Computed values

Compound & Symmetry & System & Functional & Volume per atom [Å^3/atom] & lab value \\
\hline
hexagonal vanadium nitride (VN) & P-62m, hexagonal & - & PBEsol & 9.1 & VN (Fm-3m): volume 8.77 Å³/atom (diffraction) \\
monoclinic Ge4ScBi3Te10 & Pm, monoclinic & - & PBEsol & 30.6 & - \\
cubic SrCaTiZrO6 & F-43m, cubic & - & PBE & 13.1 & - \\
monoclinic HfTi3O8 & C2/m, monoclinic & +0.75% [001] uniaxial strain & PBE & 11.2 & - \\
orthorhombic LiSn3O4 & Cmmm, orthorhombic & under 20 GPa & PET-OMat-S (machine-learned potential) & 12.3 & - \\
orthorhombic W3MoS8 & Imm2, orthorhombic & - & PET-MAD-S 1.6+D3(BJ) (machine-learned potential) & 17.9 & - \\
tetragonal Li2MgNb2O7 & I4/mmm, tetragonal & - & PBE & 11.8 & - \\
rhombohedral GaVGe2 & R3m, rhombohedral & under 3 GPa & LDA & 15.4 & - \\
rhombohedral bismuth ferrite & - & - & MACE-MPA-0 (machine-learned potential) & 13.1 & volume 12.48 Å³/atom (diffraction) \\
rhombohedral NaInS2 & R-3m, rhombohedral & under biaxial strain of +2.4% in the (0001) plane & PBE & 22.2 & unstrained NaInS2 (R-3m): volume 20.76 Å³/atom (diffraction) \\
monoclinic BiCu2InO4 & P2/m, monoclinic & - & PBE & 15.9 & - \\
tetragonal Sr3Hf2ZrO9 & P4/mmm, tetragonal & - & r2SCAN & 14.0 & - \\
trigonal GaAlAs2 & P3m1, trigonal & under biaxial strain of -1.5% in the (0001) plane & GFN1-xTB (tight binding) & 22.3 & - \\
AgCuPtSn & F-43m & - & PBE & 16.8 & - \\
cubic silicon nitride & - & under 3 GPa & GFN1-xTB (tight binding) & 8.9 & Si3N4 (P63/m) at ambient pressure: volume 10.40 Å³/atom (295 K, diffraction) \\
Sc3TaO7 & C2221 & +0.8% biaxial strain in the (010) plane & MACE-MPA-0+D3(BJ) (machine-learned potential) & 11.9 & - \\
monoclinic ZrTiWSi6 & P2, monoclinic & under biaxial strain of -0.75% in the (001) plane & PET-OMAD-S (machine-learned potential) & 14.2 & - \\
cubic Sr2GaVO6 & Fm-3m, cubic & - & CHGNet 0.3.0 (machine-learned potential) & 11.8 & - \\
monoclinic CoNiO2 & P2/m, monoclinic & under biaxial strain of +0.8% in the (100) plane & PET-OMat-S (machine-learned potential) & 9.7 & - \\
orthorhombic MgRu6As2P2 & Amm2, orthorhombic & - & PBE & 14.5 & - \\
rhombohedral SnGeTe2 & R-3m, rhombohedral & - & PBE & 30.5 & - \\
orthorhombic MgZn3S4 & Pmm2, orthorhombic & under biaxial strain of +1% in the (001) plane & LDA & 19.9 & - \\
orthorhombic PtPdSi2 & Pmc21, orthorhombic & +2% [001] uniaxial strain & PBEsol & 14.9 & - \\
Ge3Si & Pmn21 & - & GFN1-xTB (tight binding) & 23.7 & - \\